Task: estimate the GGA-PBEsol result for Sr4TeSe3 (R-3m).
Answer: static dielectric constant ε$_{0}$ 11.6

Task: estimate the GGA-PBEsol result for Zn$_{5}$Tl$_{2}$S$_{8}$ (I$\bar{4}$m2, tetragonal) (remark: doubtful).
Answer: static dielectric constant ε$_{0}$ 12.6

Q: What does GGA-PBEsol give for Na$_{3}$ClBr$_{2}$ (P$\bar{3}$m1, trigonal)?
A: The static dielectric constant ε$_{0}$ is 6.3.

Q: What does r²SCAN give for Li2TlGaTe4 (I-4) (+2% uniaxial strain along [001], other dimensions held)?
A: The static dielectric constant ε$_{0}$ is 11.8.

Q: What does r²SCAN give for CsTe (Pbam)?
A: The static dielectric constant ε$_{0}$ is 8.1.

Q: What does r²SCAN+D3(BJ) give for RbAlTe$_{2}$ (C2/c, monoclinic)?
A: The static dielectric constant ε$_{0}$ is 8.3.

Q: What does r²SCAN give for RbAgGe2 (P4/mmm) (remark: doubtful)?
A: The static dielectric constant ε$_{0}$ is 6.1.

Task: estimate the GGA-PBEsol result for BaSrMgAs$_{2}$ (Cmc2$_{1}$, orthorhombic) (pressure: 1.5 GPa) (remark: doubtful).
Answer: static dielectric constant ε$_{0}$ 16.4

Q: What does r²SCAN+D3(BJ) give for Ta2O5 (Pmmn)?
A: The static dielectric constant ε$_{0}$ is 41.4.
As measured, Ta2O5 (phase not stated) has a static permittivity of 25 (298 K, approximate).

Q: What does GGA-PBEsol give for NaMg$_{2}$InSeS$_{3}$ (Cm, monoclinic)?
A: The static dielectric constant ε$_{0}$ is 7.2.

Q: What does GGA-PBEsol give for Pb$_{2}$O$_{3}$ (P2$_{1}$/c, monoclinic) (remark: doubtful)?
A: The static dielectric constant ε$_{0}$ is 29.6.
As measured, Pb2O3 (P21/c) has a static permittivity of 15 (powder, 300 K, dielectric measurement).

Q: What does r²SCAN give for Sr6SnS8 (Fm-3m) (on the lattice of Ca6SnS8)?
A: The static dielectric constant ε$_{0}$ is 9.0.

Task: estimate the r²SCAN result for Be2CdZn3Te6 (P3m1).
Answer: static dielectric constant ε$_{0}$ 9.9

Task: estimate the r²SCAN result for InAl$_{3}$PAs$_{3}$ (Pmm2, orthorhombic) (pressure: 8 GPa).
Answer: static dielectric constant ε$_{0}$ 10.3

Q: What does r²SCAN+D3(BJ) give for K$_{2}$LaYO$_{4}$ (P2/m, monoclinic) (under +2.25% shear between [010] and [001])?
A: The static dielectric constant ε$_{0}$ is 15.5.

Q: What does GGA-PBEsol give for Cs$_{4}$AgAuPAs (Cm, monoclinic) (remark: doubtful)?
A: The static dielectric constant ε$_{0}$ is 13.8.

Q: What does GGA-PBEsol give for Ga$_{2}$Al$_{2}$S$_{2}$Te$_{3}$Se (P1, triclinic)?
A: The static dielectric constant ε$_{0}$ is 11.1.

Q: What does r²SCAN give for SrPdO$_{3}$ (C2/m, monoclinic) ((010) plane strained biaxially by +2%)?
A: The static dielectric constant ε$_{0}$ is 18.5.

Task: estimate the GGA-PBEsol result for InB4N3P2 (Imm2) (remark: doubtful).
Answer: static dielectric constant ε$_{0}$ 14.2

Task: estimate the GGA-PBEsol result for Zn$_{2}$Ga$_{3}$ScO$_{8}$ (R$\bar{3}$m, rhombohedral).
Answer: static dielectric constant ε$_{0}$ 12.8

Task: estimate the GGA-PBEsol result for Cu$_{2}$GaBS$_{4}$ (I$\bar{4}$, tetragonal).
Answer: static dielectric constant ε$_{0}$ 10.5

Q: What does GGA-PBEsol give for Sr$_{2}$SnO$_{2}$SeS (Cm, monoclinic)?
A: The static dielectric constant ε$_{0}$ is 17.9.

Q: What does r²SCAN give for SrHfO$_{3}$ (Cmcm, orthorhombic)?
A: The static dielectric constant ε$_{0}$ is 35.9.
Measurements on SrHfO3 (Pnma) find a static permittivity of 31 (ceramic, at 1 MHz).

Q: What does r²SCAN give for AlGa3P2Sb2 (C2) (-1% biaxial strain in the (100) plane)?
A: The static dielectric constant ε$_{0}$ is 13.0.

Q: What does GGA-PBEsol give for SrNiF$_{6}$ (R$\bar{3}$m, rhombohedral) ((11$\bar{2}$0) plane strained biaxially by -1.5%)?
A: The static dielectric constant ε$_{0}$ is 11.5.

Task: estimate the GGA-PBEsol result for Li3H3I2ClBr3 (Cm) (+1% biaxial strain in the (001) plane, other dimensions held).
Answer: static dielectric constant ε$_{0}$ 6.3

Task: estimate the GGA-PBEsol result for K$_{3}$RbGe$_{2}$As$_{4}$ (Cm, monoclinic) (-2% uniaxial deformation along [100]) (remark: doubtful).
Answer: static dielectric constant ε$_{0}$ 12.5

Task: estimate the r²SCAN result for SiC3O8 (C2).
Answer: static dielectric constant ε$_{0}$ 5.4

Task: estimate the GGA-PBEsol result for NaGeAs (R3m, rhombohedral) (remark: doubtful).
Answer: static dielectric constant ε$_{0}$ 16.6

Task: estimate the GGA-PBEsol result for NaHSe (Cc).
Answer: static dielectric constant ε$_{0}$ 5.1

Task: estimate the r²SCAN+D4 result for RbK4CuO2Se (P4/mmm).
Answer: static dielectric constant ε$_{0}$ 7.3

Q: What does GGA-PBEsol give for MgPtO$_{3}$ (Cmcm, orthorhombic)?
A: The static dielectric constant ε$_{0}$ is 19.8.